Calculated properties

WC predicts that NiSe4Y5 (I4/m) has a mean atomic volume of 22.8 Å3/atom.
r2SCAN gives Au5Ni2 (I4/mmm) (at p = 2 GPa) a calculated energy band gap of 0.00 eV.
PBEsol gives Co2FeMn3Ni6 (Pmm2) a mean atomic volume of 10.7 Å3/atom.
r2SCAN gives LiFeSn2O6 (R3) (spins up-up-down) a calculated energy band gap of 1.84 eV.
MACE-MPA-0 (machine-learned potential) predicts that strontium digallide (P6/mmm) (uniaxial ε_[1-100] = +4.5%, ε⊥ = 0) (remark: without LO-TO splitting) has a highest Γ-point phonon frequency of 172 1/cm.
PBEsol predicts that SnGe3Se4 (Pmmm) has a formation enthalpy of -0.28 eV/atom.
MACE-MPA-0+D3(BJ) (machine-learned potential) gives Hg3Se4Te2Zn3 (P3m1) (-4.5% uniaxial deformation along [0001]) a mean atomic volume of 27.5 Å3/atom.
r2SCAN predicts that Cr3Co (Pm-3n) (+1.6% uniaxial strain along [001], other dimensions held) has a D(E) averaged from about 0.2 eV below to about 0.2 eV above EF of 0.807 states/eV per atom, a spin polarization near EF of 10.90 % and a highest spin magnetic moment among all atomic sites of 1.499 Bohr magnetons.
OFR2 predicts that Ta3Ti2W3 (Immm) (+0.8% uniaxial deformation along [001]) has a D(E) averaged from about 0.2 eV below to about 0.2 eV above EF of 1.043 states/eV per atom.
r2SCAN predicts that Au2CuSnTe4 (I-42m) has a mean atomic volume of 30.3 Å3/atom.
mTASK predicts that cesium hexabromotungstate(IV) (Fm-3m) has a D(E) averaged from about 0.2 eV below to about 0.2 eV above EF of 1.436 states/eV per atom.
HSE06 gives Ti3Si5C8 (P3m1) (+2% biaxial strain in the (11-20) plane, other dimensions held) an average nearest-neighbor distance of 1.934 Å, a shortest Si nearest-neighbour distance of 1.892 Å and a longest Si–X distance (X = first-shell neighbor) of 1.956 Å.
r2SCAN predicts that La2FeAlO6 (C2/m) (remark: doubtful) has a harmonic average of the effective mass of holes over crystal directions of 1.704 m0.
r²SCAN0 predicts that Br2I4Sn3 (P-3m1) has a calculated energy band gap of 3.09 eV.
PBEsol predicts that CInTiV (P63mc) has a mean atomic volume of 13.8 Å3/atom.
LDA predicts that Ni2Pt2Rh (C2/m) (remark: doubtful: it includes the strain energy of another functional's geometry) has a formation enthalpy of 0.02 eV/atom.
mTASK gives BaIrPtS6 (P312) a calculated energy band gap of 0.00 eV.
Measurements on TaO2 (P42/mnm) find a band gap of 0.3 eV (film, spectroscopic ellipsometry). MS0 gives TaO2 (P21/c) (remark: doubtful: the gap is so narrow that the bands may be crossed or inverted) a calculated energy band gap of 0.14 eV.
PBEsol predicts that AlMnRuZr (F-43m) (remark: without LO-TO splitting) has a highest Γ-point phonon frequency of 299 1/cm.
r2SCAN predicts that FeInY (C2/m) has a net magnetization of 0.39 Bohr magnetons per atom.
HSE06 predicts that Y10CdAg (Pmmm) has a D(E) averaged from about 0.4 eV below to about 0.4 eV above EF of 1.224 states/eV per atom.
PBEsol gives CoFe4Ga5 (P4/mmm) a mean atomic volume of 11.8 Å3/atom.
Experiment gives I (Cmce) at ambient pressure a volume of 42.63 Å³/atom (diffraction). HSE06+D3(BJ) gives I (I4/mmm) (at 6 GPa) a mean atomic volume of 29.2 Å3/atom.
PBEsol predicts that hexagonal nickel nitride (+0.5% uniaxial deformation along [1-100]) has a D(E) averaged from about 0.2 eV below to about 0.2 eV above EF of 0.598 states/eV per atom, a strain energy of 0.147 meV per atom and a tension-positive uniaxial stress of 0.990 GPa.